First-principles data

According to HSE06@PBE, silica (SiO$_2$) (I4$_1$/amd) (+4.5% biaxial strain in the (100) plane) has a calculated minimum direct energy gap of 7.638 eV. Measurements on unstrained SiO2 (P42/mnm) find an optical gap of 8.75 eV (single crystal, 290 K, optical absorption threshold).

According to DFT-PBE, intermetallic Fe$_2$PtNi (Cmmm) has a formation energy per atom of -0.14 eV/atom.

According to DFT-PBEsol, MgZn$_2$S$_2$Te (Imm2) (remark: doubtful: it includes the strain energy of another functional's geometry) has a formation energy per atom of -0.78 eV/atom.

According to HSE06@PBE, SnSi$_5$C$_6$ (Cm) (-1.2% biaxial strain in the (001) plane) has a calculated minimum direct energy gap of 2.121 eV.

At the DFT-PBE level, gupeiite (triiron silicide) shows a B$_0$ of 215 GPa.

At the bond-order (force field) level, wurtzite CdSe (P63mc) (+3% uniaxial strain along [0001], other dimensions held) shows a ΔE vs. the undeformed cell of 6.826 meV per atom and a uniaxial stress (tension positive) of 2.574 GPa.

At the PBE+U level, sodium lithium iron oxide (NaLiFe$_2$O$_4$) (Imma) shows a net magnetic moment μ of 0.00 μB per atom.

At the DFT-PBEsol level, a sheet of SnGeSe2 shows a minimum optical phonon frequency ω$_{min}$ at the Γ point (imaginary modes negative) of 58.46 cm⁻¹.